Computed values

We ran GGA-PBEsol on a sheet of Sb4SeS5 and found that its E_form is -0.24 eV per atom. When ordered In0.75Al0.25Sb0.125As0.875 (space group Amm2) is calculated with GGA-PBE, the E_form is -0.26 eV per atom. We ran GGA-PBEsol on Cu2NI (space group C2) and found that its E_form is 0.28 eV per atom. When Bi3GaO6 (space group R3) is calculated with SevenNet-0 (machine-learned potential), the E_form is -1.34 eV per atom. When ordered PbZr0.5Hf0.5O3 (space group R3m) is calculated with MACE-MPA-0 (machine-learned potential), the E_form is -2.66 eV per atom. We ran GGA-PBEsol on CuZnS4 (space group P2_1/c) and found that its E_form is -0.31 eV per atom. We ran MACE-MPA-0 (machine-learned potential) on CoPdNi (space group P3m1) and found that its E_form is 0.08 eV per atom. We ran r2SCAN+D4 on CsCl-type CsAu (space group Pm-3m) (remark: doubtful: it includes the strain energy of another functional's geometry) and found that its E_form is -0.31 eV per atom. We ran GGA-PBEsol on ordered Na0.5Li0.5BaCa2N (space group Amm2) and found that its E_form is -0.42 eV per atom. We ran PBE+D3(BJ) on InGaBAl3P6 (space group Cm) (remark: doubtful: it includes the strain energy of another functional's geometry) and found that its E_form is -0.32 eV per atom. When TiTaO4 (space group I4_1md) is calculated with BLYP (remark: doubtful: it includes the strain energy of another functional's geometry), the E_form is -3.03 eV per atom. We ran GGA-PBE on Ta3Si3C5 (space group Cm) (remark: doubtful: it includes the strain energy of another functional's geometry) and found that its E_form is 0.09 eV per atom. We ran MACE-MPA-0 (machine-learned potential) on ZrTiO4 (space group Pmma) and found that its E_form is -3.33 eV per atom. When ZrTiO4 (orthorhombic alpha-PbO2 type, disordered, Pbcn) is measured, the formation enthalpy is -2015 kJ/mol (powder, 298 K, oxide-melt solution calorimetry with tabulated oxide enthalpies). We ran r²SCAN on Pd3BiSbSe2 (space group C2/m) (remark: doubtful: it includes the strain energy of another functional's geometry) and found that its E_form is -0.39 eV per atom. When δ′-NbN (space group P63/mmc) is calculated with GGA-PBEsol (remark: doubtful: it includes the strain energy of another functional's geometry), the E_form is -1.34 eV per atom. Experiment gives NbN (phase not stated) a formation enthalpy of -237.7 kJ/mol (298 K). We ran GGA-PBE on CoMg4O5 (space group Immm) and found that its E_form is -2.30 eV per atom. We ran WC on InGa2AlO6 (space group Cm) (remark: doubtful: it includes the strain energy of another functional's geometry) and found that its E_form is -2.05 eV per atom. When CuPt-ordered InP0.5As0.5 is calculated with PET-MAD-S 1.6+D3(BJ) (machine-learned potential), the E_form is -0.36 eV per atom. We ran r2SCAN+D3(BJ) on ordered Hf0.5Ti0.5S2 (space group P2/m) and found that its E_form is -1.72 eV per atom. When Ta2NbC3 (space group Immm) is calculated with GGA-PBEsol, the E_form is -0.67 eV per atom. We ran PBEsol+D3(BJ) on SrSbSe2F (space group P4/nmm) (remark: doubtful: it includes the strain energy of another functional's geometry) and found that its E_form is -1.84 eV per atom. We ran PET-OMat-S (machine-learned potential) on Pd3PtGeSi3 (space group Pm) and found that its E_form is -0.53 eV per atom. We ran PET-OMat-S (machine-learned potential) on an atomically thin sheet of PbTiTe3 (space group R3m) (1-layer-thick film) (remark: doubtful: it includes the strain energy of another functional's geometry) and found that its E_form is -0.47 eV per atom. We ran optB88-vdW on Sb2SeTe2 (space group R3m) and found that its E_form is -0.18 eV per atom. When tetragonal AgGaS2 is calculated with GGA-PBE, the E_form is -0.52 eV per atom. Measurements on it find a formation enthalpy of -302.8 kJ/mol (298 K, EMF). When a sheet of BiSb3Se3Te3 (space group Pm) (1 layer) is calculated with PBE+D3(BJ), the E_form is -0.13 eV per atom. When ordered Sn0.5Ge0.25Si0.25O2 (space group C2) is calculated with MACE-MPA-0 (machine-learned potential), the E_form is -1.93 eV per atom. When Ca2VTaO6 (space group P4/mmm) is calculated with GGA-PBEsol (remark: doubtful: it includes the strain energy of another functional's geometry), the E_form is -2.88 eV per atom. When ordered BaSe0.75S0.25 (space group Pm-3m) is calculated with GGA-PBE, the E_form is -2.08 eV per atom. When NiIn2 (space group I4/mcm) is calculated with SevenNet-l3i5 (machine-learned potential), the E_form is -0.16 eV per atom. We ran SCAN on Sr2PdAu3Ge4 (space group C222) (remark: doubtful: it includes the strain energy of another functional's geometry) and found that its E_form is -0.68 eV per atom. When TiTaGe2Si2 (space group C2) is calculated with PET-OMat-S (machine-learned potential), the E_form is -0.40 eV per atom.